First-principles data

PBEsol run on FePt3Pd3 in Cm finished: magnetic moment = 0.6 μB/atom
HSE06 run on tetragonal Cs₂GeCl₅Br in I4mm, tetragonal finished: volume = 33 Å³/atom
HSE06 run on Ca4Zr3O10 in I4/mmm finished: calculated band gap = 4.7 eV
PBEsol+DMFT run on tetragonal Nb₆IrCo in I4/mmm, tetragonal, on the lattice of V6IrCo finished: largest lasting moment of a d shell in the paramagnet = 0.187 μB, largest instantaneous moment of a d shell = 1.705 μB, mass enhancement of the quasiparticles = 1.137
PBEsol run on tetragonal Sn₃SeTe₂ in I4/mmm, tetragonal, +0.5% uniaxial strain along [001] finished: volume = 30 Å³/atom
SCAN0 run on La3AsS3 in P21/m, +1.6% uniaxial strain along [001], other dimensions held finished: calculated smallest direct gap = 1.753 eV
rSCAN run on rhombohedral Mg₃Pt₂Sn₂ in R-3m, rhombohedral finished: density of states within about 0.2 eV of the Fermi level = 0.256 states/eV per atom
r²SCAN-L run on monoclinic VSCl in C2/m, monoclinic (remark: doubtful: it includes the strain energy of another functional's geometry) finished: formation energy = -1.2 eV/atom
PBEsol run on tetragonal Ba₂HgMoO₆ in I4/m, tetragonal finished: volume = 15 Å³/atom
r²SCAN run on UNi2P2 in P4/nmm finished: formation energy = -0.9 eV/atom
HSE06 run on W2Co3Cu in R-3m finished: volume = 13 Å³/atom
EV93 run on tetragonal Cr₂NiCu in P4/mmm, tetragonal finished: density of states within about 0.4 eV of the Fermi level = 0.983 states/eV per atom, largest spin moment on one atom = 1.834 μB
rVV10 run on ScSbSeTe2 in R3m finished: volume = 30 Å³/atom
PBEsol run on monoclinic TiNi₅ in C2/m, monoclinic finished: density of states within about 0.2 eV of the Fermi level = 1.050 states/eV per atom
HSE06 run on marcasite rhodium pernitride finished: calculated band gap = 0.0 eV
HSE06 run on Zr6ZnBi2 in P-62m finished: lowest optical phonon at the zone centre (negative if imaginary) = 86.36 cm⁻¹
SCAN+rVV10 run on monoclinic SbAlPAs in Cm, monoclinic finished: volume = 24 Å³/atom
r²SCAN run on trigonal Nb₃Si₅C₈ in P3m1, trigonal finished: lattice constant a = 3.182 Å, lattice constant c = 21.60 Å, density = 4.516 g/cm³, mean distance to the nearest neighbour = 1.937 Å, shortest distance from Si to its first shell of neighbours = 1.878 Å, longest distance from Si to its first shell of neighbours = 1.956 Å
MACE-MPA-0+D3(BJ) (machine-learned potential) run on rhombohedral Sb₂Se₂Te in R-3m, rhombohedral finished: volume = 28 Å³/atom [experimental value: Sb2Se2Te (R3m): volume 28.79 Å³/atom (diffraction)]
r²SCAN run on L12-ordered Au₃Cu, -1% biaxial strain in the (110) plane finished: volume = 16 Å³/atom [experimental value: unstrained Au3Cu (Pm-3m): volume 15.76 Å³/atom (diffraction)]
HSE06 run on orthorhombic gallium tantalate in P2₁2₁2, orthorhombic finished: energy relative to the P2/c order = 45.02 meV/atom
PET-OMat-S (machine-learned potential) run on GeRuSi in Pnma finished: lowest optical phonon at the zone centre (negative if imaginary) = 101.8 cm⁻¹
HSE06 run on CsRbCdFeH6 in P3m1, on the lattice of CsRbMgFeH6 finished: calculated smallest direct gap = 3.660 eV, shear modulus (Hill average) = 13.90 GPa, Young's modulus (Hill average) = 35.98 GPa, elastic constant C11 = 38.03 GPa, elastic constant C12 = 16.00 GPa, elastic constant C13 = 4.33 GPa
PBEsol run on ScCu4Sb2 in P42/mnm finished: density of states within about 0.4 eV of the Fermi level = 0.368 states/eV per atom
optB88-vdW run on orthorhombic Ni₅Cu₇ in Cmmm, orthorhombic finished: density of states within about 0.4 eV of the Fermi level = 0.922 states/eV per atom, spin polarisation near the Fermi level = -19.25 %, largest spin moment on one atom = 0.252 μB
PBEsol+SOC run on tetragonal CoNi₃Ge₂ in P4mm, tetragonal, on the lattice of PtNi3Ge2 finished: magnetic moment = 0.1 μB/atom
r²SCAN run on tetragonal ScRhSnAl₄ in P4/mmm, tetragonal, +1% biaxial strain in the (100) plane finished: volume = 18 Å³/atom
PBEsol run on trigonal BaLaPd₂As₂ in P-3m1, trigonal finished: volume = 23 Å³/atom
r²SCAN+D3(BJ) run on trigonal Ga₃AlSe₃S in P3m1, trigonal, +1.5% biaxial strain in the (0001) plane finished: calculated band gap = 1.3 eV
SCAN0 run on monoclinic Al₅GaNP₃As₂ in Pm, monoclinic finished: calculated band gap = 1.8 eV
PET-OMat-S (machine-learned potential) run on YPt2B2C in I4/mmm finished: lowest optical phonon at the zone centre (negative if imaginary) = 64.77 cm⁻¹
r²SCAN+D3(BJ) run on monoclinic C₁₈H₁₄N₂S₄ in P2₁/c, monoclinic, +1% biaxial strain in the (100) plane finished: longest distance from S to its first shell of neighbours = 1.743 Å